Simulation summary

Q: What does r2SCAN+rVV10 give for GeBr·H2O (space group Cm)?
A: The average volume per atom is 17.7 Å3/atom.

Experiment gives K2S2O7 (C2/c) a volume of 14.95 Å³/atom (diffraction).
Task: estimate the r2SCAN result for K2S2O7 (space group C2/m).
Answer: average volume per atom 16.7 Å3/atom

Q: What does r2SCAN give for K2GeCl6 (space group P63mc)?
A: The average volume per atom is 26.2 Å3/atom.

When PbF2 (Fm-3m) is measured, the volume is 17.46 Å³/atom (diffraction).
Q: What does r2SCAN give for PbF2 (space group P63mc)?
A: The average volume per atom is 16.8 Å3/atom.

Q: What does r2SCAN give for KCdSn3 (space group I4mm)?
A: The average volume per atom is 30.8 Å3/atom.

Q: What does r2SCAN give for MgV5H6 (space group C2/m)?
A: The average volume per atom is 8.8 Å3/atom.

As measured, LiF (Fm-3m) has a volume of 8.17 Å³/atom (diffraction).
Q: What does r2SCAN give for LiF (space group Cmc21)?
A: The average volume per atom is 10.0 Å3/atom.

Task: estimate the r2SCAN+U result for YCoO3 (space group R-3c) (spin-restricted).
Answer: average volume per atom 10.2 Å3/atom